Q: What does DFT-HSE06 give for F6 Na1 Ni1 Tl1 (space group P-31c) (remark: without scattering by spins)?
A: The HSE06 lattice thermal conductivity in the a direction at 300 K from the phonon BTE is 1.85 W m⁻¹ K⁻¹, the lattice thermal conductivity along the b axis at 300 K from the Boltzmann transport equation with HSE06 is 1.85 W m⁻¹ K⁻¹, the κ_L along c at 300 K (HSE06, phonon BTE) is 0.81 W m⁻¹ K⁻¹, the direction-averaged LTC in the isotopically pure limit at 300 K (phonon BTE at the HSE06 level) is 1.51 W m⁻¹ K⁻¹ and the lattice thermal conductivity (LTC) along the highest-LTC direction, HSE06-BTE, 300 K is 1.85 W m⁻¹ K⁻¹.

Q: What does DFT-HSE06 give for O1 S3 Zn4 (space group P-43m)?
A: The HSE06 lattice thermal conductivity in the a direction at 300 K from the phonon BTE is 21.01 W m⁻¹ K⁻¹, the lattice thermal conductivity along the b axis at 300 K from the Boltzmann transport equation with HSE06 is 21.01 W m⁻¹ K⁻¹, the κ_L along c at 300 K (HSE06, phonon BTE) is 21.01 W m⁻¹ K⁻¹, the phonon mean free path at 50% cumulative lattice thermal conductivity at 300 K (BTE, HSE06) is 241.7 nm, the direction-averaged LTC in the isotopically pure limit at 300 K (phonon BTE at the HSE06 level) is 21.86 W m⁻¹ K⁻¹ and the Γ_4ph/Γ_total of heat-carrying modes (300 K, BTE, HSE06) is 15.8 %.

Task: estimate the DFT-HSE06 result for Gd3 O6 Y1 (space group R-3) (remark: without scattering by spins).
Answer: HSE06 lattice thermal conductivity in the a direction at 300 K from the phonon BTE 9.87 W m⁻¹ K⁻¹, lattice thermal conductivity along the b axis at 300 K from the Boltzmann transport equation with HSE06 9.87 W m⁻¹ K⁻¹, κ_L along c at 300 K (HSE06, phonon BTE) 9.00 W m⁻¹ K⁻¹, direction-averaged LTC in the isotopically pure limit at 300 K (phonon BTE at the HSE06 level) 9.63 W m⁻¹ K⁻¹ and lattice thermal conductivity (LTC) along the highest-LTC direction, HSE06-BTE, 300 K 9.87 W m⁻¹ K⁻¹

Task: estimate the DFT-HSE06 result for Mg2HgTe3 (space group Cc).
Answer: HSE06 lattice thermal conductivity in the a direction at 300 K from the phonon BTE 1.82 W m⁻¹ K⁻¹, lattice thermal conductivity along the b axis at 300 K from the Boltzmann transport equation with HSE06 1.55 W m⁻¹ K⁻¹, κ_L along c at 300 K (HSE06, phonon BTE) 1.89 W m⁻¹ K⁻¹, phonon mean free path at 50% cumulative lattice thermal conductivity at 300 K (BTE, HSE06) 146.5 nm, direction-averaged LTC in the isotopically pure limit at 300 K (phonon BTE at the HSE06 level) 1.75 W m⁻¹ K⁻¹ and Γ_4ph/Γ_total of heat-carrying modes (300 K, BTE, HSE06) 21.1 %

Q: What does DFT-HSE06 give for Ba1 F7 Mg1 Sc1 (space group P2_1/c)?
A: The HSE06 lattice thermal conductivity in the a direction at 300 K from the phonon BTE is 1.12 W m⁻¹ K⁻¹, the lattice thermal conductivity along the b axis at 300 K from the Boltzmann transport equation with HSE06 is 1.36 W m⁻¹ K⁻¹, the κ_L along c at 300 K (HSE06, phonon BTE) is 1.41 W m⁻¹ K⁻¹, the phonon mean free path at 50% cumulative lattice thermal conductivity at 300 K (BTE, HSE06) is 7.6 nm, the direction-averaged LTC in the isotopically pure limit at 300 K (phonon BTE at the HSE06 level) is 1.30 W m⁻¹ K⁻¹ and the Γ_4ph/Γ_total of heat-carrying modes (300 K, BTE, HSE06) is 12.0 %.

Task: estimate the DFT-HSE06 result for AuCrSe2 (space group R-3m) (remark: without scattering by spins).
Answer: HSE06 lattice thermal conductivity in the a direction at 300 K from the phonon BTE 10.85 W m⁻¹ K⁻¹, lattice thermal conductivity along the b axis at 300 K from the Boltzmann transport equation with HSE06 10.85 W m⁻¹ K⁻¹, κ_L along c at 300 K (HSE06, phonon BTE) 17.33 W m⁻¹ K⁻¹, direction-averaged LTC in the isotopically pure limit at 300 K (phonon BTE at the HSE06 level) 13.25 W m⁻¹ K⁻¹ and lattice thermal conductivity (LTC) along the highest-LTC direction, HSE06-BTE, 300 K 17.33 W m⁻¹ K⁻¹

Q: What does DFT-HSE06 give for double perovskite strontium nickel molybdate (space group I4/m) (remark: without scattering by spins)?
A: The HSE06 lattice thermal conductivity in the a direction at 300 K from the phonon BTE is 2.27 W m⁻¹ K⁻¹, the lattice thermal conductivity along the b axis at 300 K from the Boltzmann transport equation with HSE06 is 2.27 W m⁻¹ K⁻¹, the κ_L along c at 300 K (HSE06, phonon BTE) is 2.54 W m⁻¹ K⁻¹, the direction-averaged LTC in the isotopically pure limit at 300 K (phonon BTE at the HSE06 level) is 2.37 W m⁻¹ K⁻¹ and the lattice thermal conductivity (LTC) along the highest-LTC direction, HSE06-BTE, 300 K is 2.54 W m⁻¹ K⁻¹.

Q: What does DFT-HSE06 give for Mg4HgSe5 (space group R3m)?
A: The HSE06 lattice thermal conductivity in the a direction at 300 K from the phonon BTE is 6.48 W m⁻¹ K⁻¹, the lattice thermal conductivity along the b axis at 300 K from the Boltzmann transport equation with HSE06 is 6.48 W m⁻¹ K⁻¹, the κ_L along c at 300 K (HSE06, phonon BTE) is 1.66 W m⁻¹ K⁻¹, the phonon mean free path at 50% cumulative lattice thermal conductivity at 300 K (BTE, HSE06) is 31.4 nm, the direction-averaged LTC in the isotopically pure limit at 300 K (phonon BTE at the HSE06 level) is 5.12 W m⁻¹ K⁻¹ and the Γ_4ph/Γ_total of heat-carrying modes (300 K, BTE, HSE06) is 22.0 %.

Q: What does DFT-HSE06 give for Mg1 Te3 Zn2 (space group Cc)?
A: The HSE06 lattice thermal conductivity in the a direction at 300 K from the phonon BTE is 12.50 W m⁻¹ K⁻¹, the lattice thermal conductivity along the b axis at 300 K from the Boltzmann transport equation with HSE06 is 11.80 W m⁻¹ K⁻¹, the κ_L along c at 300 K (HSE06, phonon BTE) is 12.36 W m⁻¹ K⁻¹, the phonon mean free path at 50% cumulative lattice thermal conductivity at 300 K (BTE, HSE06) is 399.6 nm, the direction-averaged LTC in the isotopically pure limit at 300 K (phonon BTE at the HSE06 level) is 12.45 W m⁻¹ K⁻¹ and the Γ_4ph/Γ_total of heat-carrying modes (300 K, BTE, HSE06) is 19.3 %.

Task: estimate the DFT-HSE06 result for alpha-cadmium diphosphide.
Answer: HSE06 lattice thermal conductivity in the a direction at 300 K from the phonon BTE 9.75 W m⁻¹ K⁻¹, lattice thermal conductivity along the b axis at 300 K from the Boltzmann transport equation with HSE06 9.69 W m⁻¹ K⁻¹, κ_L along c at 300 K (HSE06, phonon BTE) 11.13 W m⁻¹ K⁻¹, phonon mean free path at 50% cumulative lattice thermal conductivity at 300 K (BTE, HSE06) 350.3 nm, direction-averaged LTC in the isotopically pure limit at 300 K (phonon BTE at the HSE06 level) 10.40 W m⁻¹ K⁻¹ and Γ_4ph/Γ_total of heat-carrying modes (300 K, BTE, HSE06) 7.8 %
As measured, CdP2 (P43212) has a thermal conductivity of 15 W/(m K) (single crystal, 300 K).

Task: estimate the DFT-HSE06 result for wurtz-stannite Li2CdGeO4.
Answer: HSE06 lattice thermal conductivity in the a direction at 300 K from the phonon BTE 8.91 W m⁻¹ K⁻¹, lattice thermal conductivity along the b axis at 300 K from the Boltzmann transport equation with HSE06 3.89 W m⁻¹ K⁻¹, κ_L along c at 300 K (HSE06, phonon BTE) 5.98 W m⁻¹ K⁻¹, phonon mean free path at 50% cumulative lattice thermal conductivity at 300 K (BTE, HSE06) 56.4 nm, direction-averaged LTC in the isotopically pure limit at 300 K (phonon BTE at the HSE06 level) 6.41 W m⁻¹ K⁻¹ and Γ_4ph/Γ_total of heat-carrying modes (300 K, BTE, HSE06) 5.8 %

Task: estimate the DFT-HSE06 result for zircon-type hafnium orthosilicate.
Answer: HSE06 lattice thermal conductivity in the a direction at 300 K from the phonon BTE 18.83 W m⁻¹ K⁻¹, lattice thermal conductivity along the b axis at 300 K from the Boltzmann transport equation with HSE06 18.83 W m⁻¹ K⁻¹, κ_L along c at 300 K (HSE06, phonon BTE) 22.21 W m⁻¹ K⁻¹, phonon mean free path at 50% cumulative lattice thermal conductivity at 300 K (BTE, HSE06) 82.5 nm, direction-averaged LTC in the isotopically pure limit at 300 K (phonon BTE at the HSE06 level) 20.09 W m⁻¹ K⁻¹ and Γ_4ph/Γ_total of heat-carrying modes (300 K, BTE, HSE06) 3.3 %
In the lab, HfSiO4 (I41/amd) shows a thermal conductivity of 13.3 W/(m K) (polycrystal, 97.6% dense, 303 K, laser flash and hot disk) and a thermal conductivity of 11 W/(m K) (polycrystal, 295 K).

Q: What does DFT-HSE06 give for Ga3AlP4 (space group I-42m)?
A: The HSE06 lattice thermal conductivity in the a direction at 300 K from the phonon BTE is 57.99 W m⁻¹ K⁻¹, the lattice thermal conductivity along the b axis at 300 K from the Boltzmann transport equation with HSE06 is 57.99 W m⁻¹ K⁻¹, the κ_L along c at 300 K (HSE06, phonon BTE) is 58.77 W m⁻¹ K⁻¹, the phonon mean free path at 50% cumulative lattice thermal conductivity at 300 K (BTE, HSE06) is 826.9 nm, the direction-averaged LTC in the isotopically pure limit at 300 K (phonon BTE at the HSE06 level) is 59.93 W m⁻¹ K⁻¹ and the HSE06 four-phonon scattering fraction for heat-carrying modes at 300 K is 7.5 %.

Task: estimate the DFT-HSE06 result for Al1 Ga1 Sb2 (space group P-4m2).
Answer: HSE06 lattice thermal conductivity in the a direction at 300 K from the phonon BTE 47.09 W m⁻¹ K⁻¹, lattice thermal conductivity along the b axis at 300 K from the Boltzmann transport equation with HSE06 47.09 W m⁻¹ K⁻¹, κ_L along c at 300 K (HSE06, phonon BTE) 42.69 W m⁻¹ K⁻¹, phonon mean free path at 50% cumulative lattice thermal conductivity at 300 K (BTE, HSE06) 1253.4 nm, direction-averaged LTC in the isotopically pure limit at 300 K (phonon BTE at the HSE06 level) 46.61 W m⁻¹ K⁻¹ and Γ_4ph/Γ_total of heat-carrying modes (300 K, BTE, HSE06) 18.8 %

Q: What does DFT-HSE06 give for Ca2 Hf7 O16 (space group R-3)?
A: The HSE06 lattice thermal conductivity in the a direction at 300 K from the phonon BTE is 4.50 W m⁻¹ K⁻¹, the lattice thermal conductivity along the b axis at 300 K from the Boltzmann transport equation with HSE06 is 4.50 W m⁻¹ K⁻¹, the κ_L along c at 300 K (HSE06, phonon BTE) is 4.27 W m⁻¹ K⁻¹, the phonon mean free path at 50% cumulative lattice thermal conductivity at 300 K (BTE, HSE06) is 37.1 nm, the direction-averaged LTC in the isotopically pure limit at 300 K (phonon BTE at the HSE06 level) is 4.43 W m⁻¹ K⁻¹ and the Γ_4ph/Γ_total of heat-carrying modes (300 K, BTE, HSE06) is 4.6 %.

Task: estimate the DFT-HSE06 result for Ge1 N4 Sn1 Zn2 (space group Pmn2_1).
Answer: HSE06 lattice thermal conductivity in the a direction at 300 K from the phonon BTE 49.95 W m⁻¹ K⁻¹, lattice thermal conductivity along the b axis at 300 K from the Boltzmann transport equation with HSE06 42.26 W m⁻¹ K⁻¹, κ_L along c at 300 K (HSE06, phonon BTE) 49.26 W m⁻¹ K⁻¹, phonon mean free path at 50% cumulative lattice thermal conductivity at 300 K (BTE, HSE06) 403.7 nm, direction-averaged LTC in the isotopically pure limit at 300 K (phonon BTE at the HSE06 level) 50.77 W m⁻¹ K⁻¹ and Γ_4ph/Γ_total of heat-carrying modes (300 K, BTE, HSE06) 3.5 %

Task: estimate the DFT-HSE06 result for actinium nitride (space group P6_3mc).
Answer: HSE06 lattice thermal conductivity in the a direction at 300 K from the phonon BTE 31.67 W m⁻¹ K⁻¹, lattice thermal conductivity along the b axis at 300 K from the Boltzmann transport equation with HSE06 31.67 W m⁻¹ K⁻¹, κ_L along c at 300 K (HSE06, phonon BTE) 40.79 W m⁻¹ K⁻¹, phonon mean free path at 50% cumulative lattice thermal conductivity at 300 K (BTE, HSE06) 82.1 nm, direction-averaged LTC in the isotopically pure limit at 300 K (phonon BTE at the HSE06 level) 34.74 W m⁻¹ K⁻¹ and Γ_4ph/Γ_total of heat-carrying modes (300 K, BTE, HSE06) 5.7 %

Task: estimate the DFT-HSE06 result for As1 P1 Sn1 Zn1 (space group I2_12_12_1).
Answer: HSE06 lattice thermal conductivity in the a direction at 300 K from the phonon BTE 22.02 W m⁻¹ K⁻¹, lattice thermal conductivity along the b axis at 300 K from the Boltzmann transport equation with HSE06 23.41 W m⁻¹ K⁻¹, κ_L along c at 300 K (HSE06, phonon BTE) 21.95 W m⁻¹ K⁻¹, phonon mean free path at 50% cumulative lattice thermal conductivity at 300 K (BTE, HSE06) 616.0 nm, direction-averaged LTC in the isotopically pure limit at 300 K (phonon BTE at the HSE06 level) 23.21 W m⁻¹ K⁻¹ and Γ_4ph/Γ_total of heat-carrying modes (300 K, BTE, HSE06) 9.0 %
Experiment gives As1 P1 Sn1 Zn1 (alloy, I-42d) a thermal conductivity of 2.3 W/(m K) (300 K, flash thermal diffusivity).

Q: What does DFT-HSE06 give for Mg1 S3 Zn2 (space group Cmc2_1)?
A: The HSE06 lattice thermal conductivity in the a direction at 300 K from the phonon BTE is 14.47 W m⁻¹ K⁻¹, the lattice thermal conductivity along the b axis at 300 K from the Boltzmann transport equation with HSE06 is 15.37 W m⁻¹ K⁻¹, the κ_L along c at 300 K (HSE06, phonon BTE) is 16.71 W m⁻¹ K⁻¹, the phonon mean free path at 50% cumulative lattice thermal conductivity at 300 K (BTE, HSE06) is 284.4 nm, the direction-averaged LTC in the isotopically pure limit at 300 K (phonon BTE at the HSE06 level) is 15.97 W m⁻¹ K⁻¹ and the Γ_4ph/Γ_total of heat-carrying modes (300 K, BTE, HSE06) is 9.4 %.

Q: What does DFT-HSE06 give for cubic gallium(III) phosphide?
A: The HSE06 lattice thermal conductivity in the a direction at 300 K from the phonon BTE is 106.43 W m⁻¹ K⁻¹, the lattice thermal conductivity along the b axis at 300 K from the Boltzmann transport equation with HSE06 is 106.43 W m⁻¹ K⁻¹, the κ_L along c at 300 K (HSE06, phonon BTE) is 106.43 W m⁻¹ K⁻¹, the phonon mean free path at 50% cumulative lattice thermal conductivity at 300 K (BTE, HSE06) is 800.7 nm, the direction-averaged LTC in the isotopically pure limit at 300 K (phonon BTE at the HSE06 level) is 118.36 W m⁻¹ K⁻¹ and the Γ_4ph/Γ_total of heat-carrying modes (300 K, BTE, HSE06) is 15.3 %.
In the lab, GaP (F-43m) shows a thermal conductivity of 77 W/(m K) (300 K, handbook value) and a thermal conductivity of 0.77 W/(cm K) (300 K, n-type).

Q: What does DFT-HSE06 give for As1 O1 Y1 Zn1 (space group P4/nmm)?
A: The HSE06 lattice thermal conductivity in the a direction at 300 K from the phonon BTE is 6.53 W m⁻¹ K⁻¹, the lattice thermal conductivity along the b axis at 300 K from the Boltzmann transport equation with HSE06 is 6.53 W m⁻¹ K⁻¹, the κ_L along c at 300 K (HSE06, phonon BTE) is 2.89 W m⁻¹ K⁻¹, the phonon mean free path at 50% cumulative lattice thermal conductivity at 300 K (BTE, HSE06) is 15.7 nm, the direction-averaged LTC in the isotopically pure limit at 300 K (phonon BTE at the HSE06 level) is 5.34 W m⁻¹ K⁻¹ and the Γ_4ph/Γ_total of heat-carrying modes (300 K, BTE, HSE06) is 8.2 %.

Q: What does HSE06+D3 give for TlHgO (space group C2/m)?
A: The HSE06 lattice thermal conductivity in the a direction at 300 K from the phonon BTE is 2.91 W m⁻¹ K⁻¹, the lattice thermal conductivity along the b axis at 300 K from the Boltzmann transport equation with HSE06 is 1.60 W m⁻¹ K⁻¹, the κ_L along c at 300 K (HSE06, phonon BTE) is 2.07 W m⁻¹ K⁻¹, the Γ_4ph/Γ_total of heat-carrying modes (300 K, BTE, HSE06) is 12.0 %, the lattice thermal conductivity (LTC) along the highest-LTC direction, HSE06-BTE, 300 K is 4.16 W m⁻¹ K⁻¹ and the phonon mean free path at 50% cumulative lattice thermal conductivity at 300 K (BTE, HSE06) is 12.1 nm.

Q: What does DFT-HSE06 give for Bi1 Ga2 P1 (space group I-42d) (remark: k-mesh untested)?
A: The HSE06 lattice thermal conductivity in the a direction at 300 K from the phonon BTE is 12.99 W m⁻¹ K⁻¹, the lattice thermal conductivity along the b axis at 300 K from the Boltzmann transport equation with HSE06 is 12.99 W m⁻¹ K⁻¹, the κ_L along c at 300 K (HSE06, phonon BTE) is 10.52 W m⁻¹ K⁻¹, the direction-averaged LTC in the isotopically pure limit at 300 K (phonon BTE at the HSE06 level) is 12.32 W m⁻¹ K⁻¹ and the lattice thermal conductivity (LTC) along the highest-LTC direction, HSE06-BTE, 300 K is 12.99 W m⁻¹ K⁻¹.

Task: estimate the DFT-HSE06 result for Cd1 Ga4 Sb4 Se1 (space group R3m).
Answer: HSE06 lattice thermal conductivity in the a direction at 300 K from the phonon BTE 13.09 W m⁻¹ K⁻¹, lattice thermal conductivity along the b axis at 300 K from the Boltzmann transport equation with HSE06 13.09 W m⁻¹ K⁻¹, κ_L along c at 300 K (HSE06, phonon BTE) 8.12 W m⁻¹ K⁻¹, phonon mean free path at 50% cumulative lattice thermal conductivity at 300 K (BTE, HSE06) 154.9 nm, direction-averaged LTC in the isotopically pure limit at 300 K (phonon BTE at the HSE06 level) 11.65 W m⁻¹ K⁻¹ and Γ_4ph/Γ_total of heat-carrying modes (300 K, BTE, HSE06) 17.0 %

Q: What does DFT-HSE06 give for Cd4 S2 Se1 Te1 (space group I-42m)?
A: The HSE06 lattice thermal conductivity in the a direction at 300 K from the phonon BTE is 6.66 W m⁻¹ K⁻¹, the lattice thermal conductivity along the b axis at 300 K from the Boltzmann transport equation with HSE06 is 6.66 W m⁻¹ K⁻¹, the κ_L along c at 300 K (HSE06, phonon BTE) is 6.00 W m⁻¹ K⁻¹, the phonon mean free path at 50% cumulative lattice thermal conductivity at 300 K (BTE, HSE06) is 234.2 nm, the direction-averaged LTC in the isotopically pure limit at 300 K (phonon BTE at the HSE06 level) is 6.54 W m⁻¹ K⁻¹ and the Γ_4ph/Γ_total of heat-carrying modes (300 K, BTE, HSE06) is 23.8 %.

Task: estimate the DFT-HSE06 result for MgFeCrO4 (space group Imma) (remark: without scattering by spins).
Answer: HSE06 lattice thermal conductivity in the a direction at 300 K from the phonon BTE 29.88 W m⁻¹ K⁻¹, lattice thermal conductivity along the b axis at 300 K from the Boltzmann transport equation with HSE06 32.36 W m⁻¹ K⁻¹, κ_L along c at 300 K (HSE06, phonon BTE) 30.17 W m⁻¹ K⁻¹, direction-averaged LTC in the isotopically pure limit at 300 K (phonon BTE at the HSE06 level) 31.07 W m⁻¹ K⁻¹ and lattice thermal conductivity (LTC) along the highest-LTC direction, HSE06-BTE, 300 K 32.36 W m⁻¹ K⁻¹

Q: What does DFT-HSE06 give for Er1 Rb1 Se3 Zn1 (space group Cmcm)?
A: The HSE06 lattice thermal conductivity in the a direction at 300 K from the phonon BTE is 1.93 W m⁻¹ K⁻¹, the lattice thermal conductivity along the b axis at 300 K from the Boltzmann transport equation with HSE06 is 0.37 W m⁻¹ K⁻¹, the κ_L along c at 300 K (HSE06, phonon BTE) is 1.04 W m⁻¹ K⁻¹, the phonon mean free path at 50% cumulative lattice thermal conductivity at 300 K (BTE, HSE06) is 11.3 nm, the direction-averaged LTC in the isotopically pure limit at 300 K (phonon BTE at the HSE06 level) is 1.12 W m⁻¹ K⁻¹ and the Γ_4ph/Γ_total of heat-carrying modes (300 K, BTE, HSE06) is 20.0 %.

Q: What does DFT-HSE06 give for scheelite-type europium(II) molybdate (remark: without scattering by spins)?
A: The HSE06 lattice thermal conductivity in the a direction at 300 K from the phonon BTE is 2.98 W m⁻¹ K⁻¹, the lattice thermal conductivity along the b axis at 300 K from the Boltzmann transport equation with HSE06 is 2.98 W m⁻¹ K⁻¹, the κ_L along c at 300 K (HSE06, phonon BTE) is 2.51 W m⁻¹ K⁻¹, the direction-averaged LTC in the isotopically pure limit at 300 K (phonon BTE at the HSE06 level) is 2.86 W m⁻¹ K⁻¹ and the lattice thermal conductivity (LTC) along the highest-LTC direction, HSE06-BTE, 300 K is 2.98 W m⁻¹ K⁻¹.

Task: estimate the DFT-HSE06 result for perovskite LaTmO3.
Answer: HSE06 lattice thermal conductivity in the a direction at 300 K from the phonon BTE 2.32 W m⁻¹ K⁻¹, lattice thermal conductivity along the b axis at 300 K from the Boltzmann transport equation with HSE06 2.33 W m⁻¹ K⁻¹, κ_L along c at 300 K (HSE06, phonon BTE) 2.22 W m⁻¹ K⁻¹, phonon mean free path at 50% cumulative lattice thermal conductivity at 300 K (BTE, HSE06) 28.8 nm, direction-averaged LTC in the isotopically pure limit at 300 K (phonon BTE at the HSE06 level) 2.29 W m⁻¹ K⁻¹ and Γ_4ph/Γ_total of heat-carrying modes (300 K, BTE, HSE06) 23.1 %

Q: What does DFT-HSE06 give for In1 La3 Te2 (space group Immm) (remark: without scattering by electrons; metallic, and in good metals electrons carry most of the heat; the lattice part leaves out scattering by electrons, so may be too high)?
A: The HSE06 lattice thermal conductivity in the a direction at 300 K from the phonon BTE is 11.73 W m⁻¹ K⁻¹, the lattice thermal conductivity along the b axis at 300 K from the Boltzmann transport equation with HSE06 is 19.31 W m⁻¹ K⁻¹, the κ_L along c at 300 K (HSE06, phonon BTE) is 11.61 W m⁻¹ K⁻¹, the direction-averaged LTC in the isotopically pure limit at 300 K (phonon BTE at the HSE06 level) is 14.39 W m⁻¹ K⁻¹ and the lattice thermal conductivity (LTC) along the highest-LTC direction, HSE06-BTE, 300 K is 19.31 W m⁻¹ K⁻¹.

Task: estimate the DFT-HSE06 result for F5 O7 V4 (space group P1) (remark: without scattering by spins).
Answer: HSE06 lattice thermal conductivity in the a direction at 300 K from the phonon BTE 2.90 W m⁻¹ K⁻¹, lattice thermal conductivity along the b axis at 300 K from the Boltzmann transport equation with HSE06 3.00 W m⁻¹ K⁻¹, κ_L along c at 300 K (HSE06, phonon BTE) 2.38 W m⁻¹ K⁻¹, direction-averaged LTC in the isotopically pure limit at 300 K (phonon BTE at the HSE06 level) 2.76 W m⁻¹ K⁻¹ and lattice thermal conductivity (LTC) along the highest-LTC direction, HSE06-BTE, 300 K 3.19 W m⁻¹ K⁻¹

Task: estimate the DFT-HSE06 result for AgCd2GaS4 (space group Pmn21).
Answer: HSE06 lattice thermal conductivity in the a direction at 300 K from the phonon BTE 2.74 W m⁻¹ K⁻¹, lattice thermal conductivity along the b axis at 300 K from the Boltzmann transport equation with HSE06 2.51 W m⁻¹ K⁻¹, κ_L along c at 300 K (HSE06, phonon BTE) 2.69 W m⁻¹ K⁻¹, phonon mean free path at 50% cumulative lattice thermal conductivity at 300 K (BTE, HSE06) 112.0 nm, direction-averaged LTC in the isotopically pure limit at 300 K (phonon BTE at the HSE06 level) 2.67 W m⁻¹ K⁻¹ and HSE06 four-phonon scattering fraction for heat-carrying modes at 300 K 22.8 %